{"formula": "Li3AuO3", "sg": "P42/mnm, tetragonal", "case": "in the unit cell of Li3CuO3", "xc": "PBE", "average nearest-neighbor distance [angstrom]": 1.900, "mean Au-site bond distance (CN = 4) [angstrom]": 2.017}
{"formula": "In2PAs", "sg": "R3m, rhombohedral", "xc": "PBE", "enthalpy of formation [eV per atom]": -0.2}
{"formula": "RbO3Cl", "sg": "P21/m, monoclinic", "case": "in the unit cell of KO3Cl", "xc": "PBEsol", "calculated bandgap [eV]": 5.4}
{"formula": "vacancy-ordered double perovskite cesium tellurium chloride", "case": "biaxially strained by +1% in the (001) plane", "xc": "HSE06@PBE", "calculated bandgap [eV]": 3.5, "expt.": "unstrained Cs2TeCl6 (Fm-3m): optical gap 2.51 eV (powder, optical absorption edge)"}
{"formula": "ZnNi3O4", "sg": "R-3m", "xc": "vdW-DF", "electron band mass [m_e]": 1.30}
{"formula": "BaMnPd2", "sg": "P4/mmm, tetragonal", "xc": "LDA", "calculated bandgap [eV]": 0.0}
{"formula": "Li4InH4", "sg": "I4/m, tetragonal", "xc": "PET-OMat-S (machine-learned potential)", "c44 [GPa]": 36.87, "ν_H": 0.234, "polycrystalline longitudinal sound velocity [km/s]": 5.180, "shear sound speed (polycrystalline) [km/s]": 3.054, "Debye temperature from elastic wave velocities [K]": 458.1}
{"formula": "NaMoSe3", "sg": "Pm-3m, cubic", "xc": "PBEsol", "calculated bandgap [eV]": 0.0}
{"formula": "MnNiAgAl", "sg": "P4mm, tetragonal", "xc": "PBE", "crystal density [g cm⁻³]": 7.398, "average nearest-neighbor distance [angstrom]": 2.570, "lattice parameter a [angstrom]": 2.819, "unit-cell edge length c [angstrom]": 7.020, "mean Al-site bond distance (CN = 12) [angstrom]": 2.632}
{"formula": "Zn4GeSiO8", "sg": "P3m1, trigonal", "xc": "PBEsol", "directionally averaged hole effective mass (harmonic mean) [m_e]": 1.290}
{"formula": "Si5C3Ge2", "sg": "I-4m2, tetragonal", "case": "(001) plane strained biaxially by +1.6%, remaining dimensions unchanged", "xc": "PBEsol", "average nearest-neighbor distance [angstrom]": 2.038, "shortest Ge nearest-neighbour distance [angstrom]": 2.331, "maximum distance from Ge to its first-shell neighbors [angstrom]": 2.338}
{"formula": "Sn4S7Se", "sg": "P3m1, trigonal", "case": "biaxially strained by +2.4% in the (0001) plane", "xc": "PBE+D3(BJ)", "lattice parameter a [angstrom]": 3.777, "unit-cell edge length c [angstrom]": 22.73, "crystal density [g cm⁻³]": 4.600, "average nearest-neighbor distance [angstrom]": 2.622, "shortest Se nearest-neighbour distance [angstrom]": 2.708, "maximum distance from Se to its first-shell neighbors [angstrom]": 2.708}
{"formula": "NbReS2Se2", "sg": "P-6m2, hexagonal", "case": "uniaxially strained by +1% along [1-100]", "xc": "SCAN", "mean density of states in a window of roughly ±0.2 eV centred on E_F [states/eV per atom]": 0.655}
{"formula": "GeSb2Se2Te2", "sg": "R3m, rhombohedral", "case": "biaxially strained by +0.8% in the (0001) plane", "xc": "LDA", "remark": "doubtful: the gap is so narrow that the bands may be crossed or inverted", "calculated minimum vertical band gap [eV]": 0.140}
{"formula": "NiAuAg2In2", "sg": "P3m1, trigonal", "xc": "WC", "average volume per atom [Å^3/atom]": 17}
{"formula": "hexagonal close-packed potassium", "xc": "PBE", "remark": "without LO-TO splitting", "highest-frequency Γ mode without LO–TO splitting [cm^-1]": 74}
{"formula": "SnHfS2Se2", "sg": "P2/m, monoclinic", "xc": "PBE+D3(BJ)", "lowest optical phonon frequency at Γ (imaginary shown as negative) [cm^-1]": 42.38}
{"formula": "ZrTi2Zn2Sn2", "sg": "Fmmm, orthorhombic", "case": "in the unit cell of ZrTi2Cd2Sn2", "xc": "PBE", "mean density of states in a window of roughly ±0.2 eV centred on E_F [states/eV per atom]": 0.821}
{"formula": "Ti3SiO8", "sg": "C2/m, monoclinic", "case": "in the unit cell of Ge3SiO8", "xc": "PBEsol", "average nearest-neighbor distance [angstrom]": 1.809, "mean Ti-site bond distance (CN = 6) [angstrom]": 1.908}
{"formula": "MgCdZn2S4", "sg": "Amm2", "case": "+3.6% biaxial strain in the (010) plane", "xc": "HSE06@PBE", "calculated bandgap [eV]": 2.6}
{"formula": "rock-salt ScSb", "sg": "Fm-3m", "xc": "PBE", "mean density of states in a window of roughly ±0.2 eV centred on E_F [states/eV per atom]": 0.184, "average Fermi velocity [10⁵ m/s]": 6.529, "modulus of rigidity (Hill average) [GPa]": 35.52, "VRH-averaged elastic modulus E [GPa]": 90.36, "c11 [GPa]": 151.1, "c12 [GPa]": 23.55}
{"formula": "CdPbSSe", "sg": "Cm, monoclinic", "xc": "PBE", "enthalpy of formation [eV per atom]": -0.5}
{"formula": "Y2CdP2Br2", "sg": "R3m, rhombohedral", "xc": "PET-OMat-S (machine-learned potential)", "average volume per atom [Å^3/atom]": 30}
{"formula": "YTaN2F2", "sg": "P-4m2, tetragonal", "xc": "rev-vdW-DF2", "remark": "doubtful: it includes the strain energy of another functional's geometry", "enthalpy of formation [eV per atom]": -2.4}